AlB5N3P3 [P3m1]
functional: r²SCAN+D3(BJ)
mean atomic volume: 9.5 Å3/atom

PbSiCSn [R3m, no. 160], +2.25% shear deformation between [1-100] and [0001]
functional: optB86b-vdW
DOS within ~0.2 eV of EF: 0.356 states/eV per atom
mean Fermi velocity ⟨vF⟩: 8.094 10⁵ m/s

WMoTe4 [P-6m2]
functional: optB88-vdW
bulk modulus K: 37 GPa

BaCuO2 [Cmcm, no. 63]
functional: r2SCAN meta-GGA
lattice parameter a: 3.958 Å
unit-cell parameter b: 16.50 Å
cell length c: 4.036 Å
volumetric mass density: 5.867 g/cc
average nearest-neighbour interatomic distance: 2.071 Å
min. NN distance for Cu: 1.872 Å

Mn7Zn5B3 [Pmma]
functional: DFT (PBE)
highest spin moment of any atom: 2.680 μ_B

ordered Ge0.125Si0.875C [Pm, no. 6]
functional: GFN1-xTB (tight binding)
calculated lowest direct band-gap energy E_dir: 2.603 eV

Ca2Mn2Ga [C2/c, no. 15]
functional: DFT (PBE)
highest spin moment of any atom: 3.540 μ_B

B2 ScRu [Pm-3m], -3% uniaxial strain along [110]
functional: DFT (PBE)
remark: without LO-TO splitting
top zone-centre optical mode: 220 cm⁻¹

LuCo6Ge6 [P6/mmm]
functional: DFT (PBE)
mean atomic volume: 13.4 Å3/atom

ordered Mg0.5Zn0.5O [Pmc2_1, no. 26], +3% strain applied along the [100] axis
functional: r²SCAN+D3(BJ)-ATM
average electronic part of the relative permittivity: 3.409
static refractive index n(0) averaged over directions: 1.846

ordered Ta0.5Nb0.5Sb [Pc, no. 7]
functional: DFT (PBE)
calculated Eg: 0.00 eV

CrNi6Al [P4/mmm, no. 123]
functional: DFT (PBE)
remark: without LO-TO splitting
top zone-centre optical mode: 320 cm⁻¹

ScInGa2O6 [R3, no. 146], P = 12 GPa
functional: DFT (PBE)
electron effective mass: 0.32 mₑ

wurtzite SiGe [P63mc]
functional: DFT-LDA
bulk modulus K: 86 GPa

h-BN [P63/mmc], +1% uniaxial strain along [11-20]
functional: rev-vdW-DF2
cell length c: 6.588 Å
volumetric mass density: 2.272 g/cc
average nearest-neighbour interatomic distance: 1.450 Å
d_min(N–first shell): 1.450 Å
longest center-to-vertex distance in the N coordination polyhedron: 1.458 Å
average Poisson strain: -0.086 %
measured: unstrained BN (hexagonal (h-BN), P63/mmc): density = 2.18 g/cm³; unstrained BN (hexagonal, graphite-like (B12), P63/mmc): a = 2.51, c = 6.69 Å

ordered Ga0.625Al0.375Se [P3m1, no. 156], under biaxial strain of +2% in the (0001) plane
functional: r²SCAN+D3(BJ)
lattice parameter a: 3.825 Å
cell length c: 32.01 Å
volumetric mass density: 4.346 g/cc
average nearest-neighbour interatomic distance: 2.468 Å
d_min(Al–first shell): 2.460 Å
longest center-to-vertex distance in the Al coordination polyhedron: 2.484 Å

NaMg4LaBi4 [P2/m, no. 10]
functional: DFT (PBEsol)
lattice parameter a: 7.651 Å
unit-cell parameter b: 4.767 Å
cell length c: 8.244 Å
volumetric mass density: 6.047 g/cc
average nearest-neighbour interatomic distance: 2.991 Å
cell angle beta (conventional cell): 90.23 °

Pb4S3Te [Cm], P1 order with 46% unlike pairs
functional: PET-OMAD-S (machine-learned potential)
formation energy: -0.47 eV/atom

Hf4WSi5 [R-3m, no. 166]
functional: r2SCAN meta-GGA
lattice parameter a: 3.730 Å
cell length c: 45.59 Å
volumetric mass density: 9.413 g/cc
average nearest-neighbour interatomic distance: 2.621 Å
d_min(Hf–first shell): 2.667 Å
longest center-to-vertex distance in the Hf coordination polyhedron: 2.674 Å

ordered GaTe0.5Se0.5 [P-6m2, no. 187]
functional: PBEsol+D3(BJ)
calculated lowest direct band-gap energy E_dir: 0.227 eV
measured: GaTe0.5Se0.5 (alloy, monoclinic, C2/m): band gap = 1.8 eV (nanostructure, photoluminescence)

ordered GaP0.5Sb0.5 [P-4m2, no. 115]
functional: PBE+D3(BJ)
remark: without LO-TO splitting
top zone-centre optical mode: 331 cm⁻¹

ordered Sn0.5Ge0.5O2 [Cmmm, no. 65], under biaxial strain of +3% in the (001) plane
functional: SevenNet-l3i5 (machine-learned potential)
remark: without LO-TO splitting
top zone-centre optical mode: 707 cm⁻¹

Y2In2AlN5 [Imm2], at 9 GPa
functional: DFT (PBE)
mean atomic volume: 12.3 Å3/atom

FeAl2 [I4/mmm, no. 139], fixed RuAl2 cell
functional: MACE-MPA-0 (machine-learned potential)
remark: without LO-TO splitting
top zone-centre optical mode: 333 cm⁻¹